chalcopyrite ZnSnP$_2$ [I$\bar{4}$2d] by HSE06 → static relative permittivity 11.9 [experiment: static permittivity 10 (chalcopyrite, 300 K)]
chalcostibite CuSbS$_2$ [Pnma] by PBE0 (remark: without LO-TO splitting) → highest-frequency Γ mode without LO–TO splitting 352 cm⁻¹ [experiment: CuSbS2 (orthorhombic chalcostibite, Pnma): highest zone-centre phonon 332 cm⁻¹ (film, Raman spectroscopy)]
fluorite CeO$_2$ by HSEsol → a 5.357 angstrom [experiment: a = 5.411 Å (cerianite)]
geikielite (MgTiO$_3$) by BLYP → C33 249 GPa, C44 67.5 GPa, C66 89.2 GPa
Cu$_2$MnAl Heusler alloy by RPBE → Mn spin moment 3.49 μ_B [experiment: ordered moment 3.7 μB (for Mn, 77 K, neutron diffraction)]
CsSmGeSe$_4$ [P2$_1$2$_1$2$_1$] by r2SCAN+rVV10 → formation energy per atom -1.37 eV atom⁻¹
SrMgSnSe4 [Fdd2] by HSE06+D3 → calculated minimum direct band gap 2.94 eV
NbS$_2$Cl$_2$ [C2/m] by HSE06+D3 → mean atomic volume 20.6 Å³/atom [experiment: volume 21.90 Å³/atom (diffraction)]
RbAuI$_3$ [C2/m] by LAK → mean atomic volume 44.0 Å³/atom [experiment: volume 40.85 Å³/atom (295 K, diffraction)]
EuIr$_2$Si$_2$ [I4/mmm] by HSE06+D3 → a 4.046 angstrom, cell length c 10.016 angstrom [experiment: a = 4.084, c = 10.111 Å (300 K, synchrotron powder diffraction)]
Cs3Sb2I9 [P-3m1] by PBE → formation energy per atom -0.92 eV atom⁻¹
Cs$_2$SnP$_2$Se$_6$ [P2$_1$/c] by PBE+D3 → calculated minimum direct band gap 1.68 eV [experiment: band gap 2.06 eV (monoclinic)]
LaNi$_{12}$B$_6$ [Cmc2$_1$] by PBE+D3 → Ni spin moment 0.00 μ_B
RbCu$_2$VS$_4$ [Ama2], r2SCAN-optimized structure by CAM-B3LYP → calculated minimum direct band gap 5.03 eV [experiment: band gap 1.45 eV (optical measurement)]
Sm$_2$Ti$_2$O$_5$S$_2$ [I4/mmm] by HSE06 → a 3.803 angstrom, cell length c 23.071 angstrom [experiment: a = 3.819, c = 22.964 Å (diffraction)]
matlockite-type SrClF [P4/nmm] by vdW-DF3-opt2 → C33 80.6 GPa, C44 29.6 GPa, C66 32.8 GPa [experiment: C33 76.8 GPa (ultrasonic and Brillouin scattering), C44 28.7 GPa (ultrasonic and Brillouin scattering), C66 31.5 GPa (ultrasonic and Brillouin scattering)]
FeB-type YNi by BEEF-vdW, with its ensemble's spread → formation energy per atom -0.47 eV atom⁻¹
wolframite-type MgWO4 [P2/c] by r2SCAN+D3 → high-frequency relative permittivity 4.12
sulvanite Cu3NbSe4 [P-43m] by AM05 → a 5.624 angstrom [experiment: a = 5.654 Å (powder)]
CuH [P6$_3$mc] by LDA → C33 187 GPa, C44 39.1 GPa, C66 34.2 GPa
fluorite-type TbO$_2$, 4f electrons treated as valence by r2SCANh (remark: in its own antiferromagnetic order) → net magnetic moment μ 0.00 μ_B/atom
GaMo$_4$S$_8$ [F$\bar{4}$3m] by HSE06+D3 → net magnetic moment μ 0.08 μ_B/atom
Ti2GeC MAX phase [P63/mmc] by rev-vdW-DF2 → compressional wave velocity v$_p$ 7.38 km/s, transverse speed of sound 4.41 km/s, Debye temperature 613 K [experiment: Debye temperature 625 K (211 MAX phase, calorimetric)]
chalcopyrite ZnSiAs$_2$ [I$\bar{4}$2d] by HSE06 (remark: of the electrons alone, at long wavelengths) → index of refraction (n) 3.21, optical anisotropy Δn 0.0240 [experiment: refractive index 3.19 (chalcopyrite, at 10600 nm)]
zinc-blende CuCl by PBE (remark: without LO-TO splitting) → highest-frequency Γ mode without LO–TO splitting 132 cm⁻¹ [experiment: highest zone-centre phonon 166 cm⁻¹ (4.2 K, inelastic neutron scattering)]
Zn$_3$As$_2$ [P4$_2$/nmc] by PET-OMat (a learned potential that was trained on PBE), at its own relaxed structure and not DFT's → formation energy per atom -0.14 eV atom⁻¹ [experiment: formation enthalpy -136 kJ/mol]
CsCl-type TlCl by vdW-DF-cx → bulk modulus B$_0$ 29 GPa [experiment: bulk modulus 23.6 GPa (cubic, single crystal, 293 K, from single-crystal elastic constants)]
rock-salt PbTe [Fm$\bar{3}$m] by PBE → a 6.569 angstrom [experiment: a = 6.454 Å]
Bi2ZnB2O7 [Pba2] by PBEsol → mean atomic volume 12.1 Å³/atom [experiment: volume 12.13 Å³/atom (293 K, diffraction)]
Heusler Ni$_2$NbSn by HSE06+D3 → mean atomic volume 13.8 Å³/atom [experiment: volume 14.58 Å³/atom (diffraction)]
LiN$_3$ [C2/m] by vdW-DF-cx → mean atomic volume 10.8 Å³/atom
alpha-As by rVV10 → mean atomic volume 23.8 Å³/atom [experiment: volume 21.52 Å³/atom (299 K, diffraction)]